formula  symmetry  case  functional  remark  magnetic moment [μB per atom]  experimental value
AlRuLa$_{2}$O$_{6}$  P4/mmm  5 GPa  DFT (PBE)  doubtful  0.02  -
Fe$_{2}$Sr$_{2}$O$_{5}$  P4/mmm  FM state  HSE06 hybrid DFT  -  0.89  -
PtCrS$_{4}$  P2/m  -  vdW-DF-cx  -  0.40  -
titanium arsenide  P6$_{3}$/mmc  -  DFT (PBE)  -  0.12  -
antiperovskite RhFe$_{3}$N  -  biaxially strained by +1% in the (001) plane  DFT (PBE)  -  1.83  unstrained RhFe3N (Pm-3m): net moment 1.66 μB/atom (from the saturation magnetisation)
CrTl$_{2}$KO$_{3}$  Pnma  -  r2SCAN meta-GGA  -  0.42  -
Ni$_{5}$V$_{3}$C$_{2}$  P4/mbm  -  DFT (PBE)  -  0.25  -
HfTiNb$_{2}$O$_{8}$  Pmmm  -  DFT (PBEsol)  -  0.03  -
Ni$_{3}$Co$_{3}$FeMn  P4mm  under uniaxial strain of +2% in the [110] direction, other dimensions fixed  DFT (PBEsol)  -  1.40  -
Pd2PtNi5  Cmmm  on the lattice of Fe2PtNi5  DFT (PBEsol)  -  0.52  -
Co$_{3}$GeSi$_{2}$  Cmmm  biaxially strained by -2% in the (010) plane  DFT (PBEsol)  -  0.18  -
NiIrLu$_{2}$  Fm-3m  lattice fixed to that of Dy$_{2}$IrNi  revPBE  -  0.00  -